With HSE06, we obtain for Sr2AlNbO6 in C2/m (on the lattice of Sr2TiNbO6) a theoretical smallest direct gap of 4.463 eV. Calculations on CsPbBr3 in P4/mbm with LDA yield a theoretical smallest direct gap of 1.785 eV. When PbSnO3 (Fd-3m) is measured, the band gap is 2.8 eV (powder, UV-vis diffuse reflectance). With HSE06, we obtain for PbSnO3 in P4/mbm a theoretical smallest direct gap of 3.808 eV and a median energy of the optical transitions of 7.813 eV. Calculations on HgGaAlSe3Te in P1 with N12 yield a theoretical smallest direct gap of 1.167 eV. Calculations on Bi2Sb2STe5 in P2/m ((001)-plane biaxial strain: +1.5%, cell clamped out of plane) with B1WC yield a theoretical smallest direct gap of 0.626 eV. When CdZnSe2 (alloy, F-43m) is measured, the band gap is 2.1 eV (experimental value quoted from Adachi's 2009 compilation). With PBEsol+D3(BJ), we obtain for CdZnSe2 in P3m1 a theoretical smallest direct gap of 0.731 eV. Experiment gives unstrained MgTe (F-43m) a band gap of 3.6 eV. With HSE06, we obtain for NiAs-type MgTe in P63/mmc (+1% uniaxial strain along [1-100], other dimensions held) a theoretical smallest direct gap of 2.630 eV, a hole mass (harmonic mean over directions) of 0.306 m_e, an energy relative to the unstrained cell of 0.737 meV/atom and a uniaxial stress, positive in tension of 0.813 GPa. Calculations on RbPbBr3 in R-3c with DD-RSH-CAM yield a theoretical smallest direct gap of 3.635 eV. With r2SCAN+D4, we obtain for Mg2HgZn2S5 in I-4m2 (on the lattice of Mg2HgZn2Se5) a theoretical smallest direct gap of 1.494 eV. Calculations on YAuTe2 in P-3m1 (using the YAgTe2 cell parameters) with HSE06 yield a theoretical smallest direct gap of 1.075 eV. With HSE06, we obtain for BaZrHf2O7 in C2 a theoretical smallest direct gap of 5.219 eV and a hole mass (harmonic mean over directions) of 2.010 m_e. In experiments on unstrained GaSe (R3m), the band gap is 2.0 eV. Calculations on γ-GaSe in R3m (+1.6% uniaxial strain along [1-100]) with HSE06+D3 yield a theoretical smallest direct gap of 1.742 eV, an energy relative to the unstrained cell of 1.559 meV/atom and a uniaxial stress, positive in tension of 1.453 GPa. With SCAN0, we obtain for Cd3Zn2SSe4 in R3m a theoretical smallest direct gap of 2.500 eV. With optB88-vdW, we obtain for CsSnI3 in Cmcm a theoretical smallest direct gap of 1.938 eV. With GW (G₀W₀@r2SCAN), we obtain for LiAg2TaSe4 in I-4 a theoretical smallest direct gap of 2.685 eV. With HSE12s, we obtain for Cs2SiS3 in C2/m a theoretical smallest direct gap of 4.085 eV.